Computed values

## orthorhombic YPb2 [Cmcm, no. 63], +1.5% equibiaxial strain in (100)
DFT-LDA results
computed band-gap energy: 0.0 eV

## trigonal ScTi [P-3m1, no. 164], 2:2 superlattice
SevenNet-l3i5 (machine-learned potential) results
atomic volume: 20 Å³ per atom

## trigonal Hf2SSe2Te [P3m1, no. 156]
r2SCAN+rVV10 results
remark: without LO-TO splitting
highest phonon wavenumber at q = 0 (without LO–TO splitting): 291 cm^-1

## tetragonal BeAu2 [I4/mmm, no. 139]
SCAN+rVV10 results
ΔH_f: -0.3 eV/atom

## orthorhombic HfNb2AlC4 [Pmmm, no. 47]
LAK results
electronic DOS in a window of about ±0.2 eV centered on the Fermi energy: 0.210 states/eV per atom

## orthorhombic LaRu2B2 [Fddd, no. 70]
r2SCAN+rVV10 results
atomic volume: 15 Å³ per atom

## W4AlGe [I422], on the lattice of Ta4AlGe
r²SCAN results
electronic DOS in a window of about ±0.2 eV centered on the Fermi energy: 0.713 states/eV per atom

## rhombohedral CdZn3Se3Te [R3m, no. 160], same cell size and shape as MgZn3Se3Te
evGW0@r2SCAN results
computed band-gap energy: 1.9 eV

## hexagonal ZrAlGe [P-62m, no. 189]
PET-OMat-S (machine-learned potential) results
remark: doubtful: the cell is unstable against strain in DFT
K_0: 106 GPa

## rock-salt InN [Fm-3m], +4.5% shear strain between [110] and [001]
GGA-PBEsol results
remark: without LO-TO splitting
highest phonon wavenumber at q = 0 (without LO–TO splitting): 274 cm^-1
expt.: InN (F-43m): highest zone-centre phonon 457 cm⁻¹ (film, Raman scattering)

## full-Heusler Co2MnGa, +2% biaxial (111) strain at constant perpendicular cell length
r²SCAN results
electronic DOS in a window of about ±0.2 eV centered on the Fermi energy: 0.860 states/eV per atom
average Fermi velocity: 2.247 10⁵ m/s
spin polarization near E_F: -11.81 %
maximum atom-resolved spin moment: 3.119 μ_B
strain energy per atom: 13.31 meV atom⁻¹
average in-plane stress (tensile positive): 8.184 GPa
expt.: unstrained Co2MnGa (L21, Fm-3m): ordered moment 3 μB (for Mn)

## monoclinic Al2SSe2 [Cm, no. 8]
GGA-PBEsol results
remark: doubtful
average high-frequency dielectric constant: 5.891
isotropic average of the lattice thermal conductivity tensor at room temperature: 8.514 W m⁻¹ K⁻¹
orientation-averaged phonon thermal conductivity at room temperature for isotopically pure material: 8.879 W m⁻¹ K⁻¹
orientationally averaged refractive index in the long-wavelength limit: 2.427